compound & space group & case & expt. & method & remark & result \\
\hline
V2CrS4Se2 & P3m1 & - & - & DFT (LDA) & - & spin polarisation near the Fermi level -21.56 % \\
Ti$_{3}$Au$_{2}$In & P4/mmm & - & - & DFT-r2SCAN & - & density of states within about 0.2 eV of the Fermi level 0.702 states/eV per atom; spin polarisation near the Fermi level 15.43 % \\
Rb$_{2}$InGaAs$_{2}$O & Cm & at 1 GPa & - & r2SCAN-L & doubtful & mean electron effective mass 0.18 m_e \\
Ga$_{3}$Al$_{2}$P$_{4}$Sb & R3m & -0.75% biaxial strain in the (11-20) plane & - & DFT-r2SCAN & - & strain normal to the (11-20) plane 0.435 % \\
Cu$_{2}$ZnSnS$_{2}$Se$_{2}$ & P1 & - & - & DFT-r2SCAN & - & volume 21.4 Å³/atom \\
CoW & Pm$\bar{3}$m & on the lattice of CoFe & - & DFT-PBEsol & - & density of states within about 0.2 eV of the Fermi level 1.402 states/eV per atom; mean Fermi velocity 4.375 10⁵ m/s; largest spin moment on one atom 0.000 μB \\
InAlO$_{2}$ & Cm & - & - & DFT-HSE06 & - & volume 18.6 Å³/atom \\
CsHgZn3As3 & Pmm2 & - & - & OFR2 & - & reflectance at 589 nm 44.49 %; refractive index at 589 nm 4.329; extinction coefficient at 589 nm 1.671; refractive index at 193 nm 0.913; extinction coefficient at 193 nm 1.953 \\
Ge3Si3N8 & R3 & - & - & DFT (LDA) & - & calculated band gap 3.19 eV \\
FeNiHf$_{2}$O$_{6}$ & R3 & - & - & LDA+U & - & largest spin moment on one atom 3.597 μB \\
TiCo$_{2}$Ni & I$\bar{4}$m2 & - & - & SevenNet-l3i5 (machine-learned potential) & - & volume 11.6 Å³/atom \\
BaTaCoO6 & P312 & spins up-up-down & - & optB86b-vdW & - & largest spin moment on one atom 1.202 μB; energy relative to the parallel start 57.12 meV per Co atom \\
MgNa$_{2}$SnSe$_{4}$ & I$\bar{4}$ & - & - & DFT-PBEsol & - & mean electron effective mass 0.24 m_e \\
PtSe2Te2V & Cm & spins parallel & - & TM & - & net magnetic moment 0.17 μB/atom \\
SnHgZn2S4 & I-42m & -3% biaxial strain in the (001) plane & - & WC & - & calculated smallest direct gap 1.522 eV \\
Zn$_{2}$GeAs$_{3}$ & Cm & - & - & MACE-MPA-0 (machine-learned potential) & - & bulk modulus 55 GPa \\
Na$_{2}$Li$_{2}$TiS$_{2}$O$_{2}$ & C2/m & at 8 GPa & - & DFT-r2SCAN & - & median energy of the optical transitions 4.776 eV \\
LiAgAlInS$_{4}$ & I$\bar{4}$ & +1.5% shear strain between [001] and [100] & - & DFT-r2SCAN & doubtful & hole mass (harmonic mean over directions) 1.581 m_e \\
InSbS$_{3}$ & P3m1 & - & - & r2SCAN+D3(BJ) & - & formation energy -0.58 eV/atom \\
MgAu$_{2}$F$_{8}$ & I422 & - & - & DFT-HSE06 & - & reflectance at 589 nm 5.655 %; refractive index at 589 nm 1.624; extinction coefficient at 589 nm 0.000; refractive index at 193 nm 2.225; extinction coefficient at 193 nm 0.323 \\
Li2AuTaSe2S2 & Fmm2 & - & - & r2SCAN0 & - & calculated smallest direct gap 2.885 eV \\
Rh$_{2}$Ni$_{3}$ & I4/mmm & - & - & WC & doubtful: it includes the strain energy of another functional's geometry & formation energy 0.07 eV/atom \\
FeCoPt2Ni2 & P-6m2 & at 2 GPa & - & DFT-PBEsol & - & change in volume -0.823 % \\
ZrTiO4 & P2/c & - & ZrTiO4 (alloy, Pbcn): band gap = 3.65 eV (diffuse reflectance at room temperature) & DFT-HSE06 & - & calculated band gap 4.66 eV \\
Ba$_{2}$GaTaO$_{6}$ & I4/mmm & on the lattice of Sr2GaTaO6 & - & HSE06@PBE & - & calculated smallest direct gap 5.886 eV \\
Ge2MnTe4 & R-3m & +0.5% biaxial strain in the (0001) plane & - & r2SCAN+rVV10 & - & density of states within about 0.2 eV of the Fermi level 0.417 states/eV per atom; spin polarisation near the Fermi level 58.95 %; largest spin moment on one atom 3.904 μB; mean in-plane stress, positive in tension 0.467 GPa \\
Fe$_{2}$Pd$_{6}$CuAg & Cm & - & - & DFT-r2SCAN & - & lattice constant a 11.19 Å; lattice constant b 2.792 Å; lattice constant c 9.318 Å; density 10.62 g/cm³; mean distance to the nearest neighbour 2.634 Å; β of the conventional cell 98.18 ° \\
Cd$_{2}$InSn & P2$_{1}$/m & - & - & MACE-MPA-0 (machine-learned potential) & - & elastic Debye temperature 96.91 K \\
Ti$_{2}$CoSb & P2$_{1}$/m & - & - & DFT-HSE06 & - & volume 16.8 Å³/atom \\
beta-TeO$_{2}$ & Pbca & -4.5% biaxial strain in the (001) plane & - & rev-vdW-DF2 & - & mean in-plane stress, positive in tension -4.010 GPa \\
Ti6C3S2 & C2/m & +1% biaxial strain in the (100) plane & - & MACE-MPA-0 (machine-learned potential) & - & energy relative to the unstrained cell 2.056 meV/atom; mean in-plane stress, positive in tension 2.489 GPa \\
BaPbTi2O6 & Pmm2 & - & - & GW (G0W0 from PBE) & - & calculated band gap 4.02 eV \\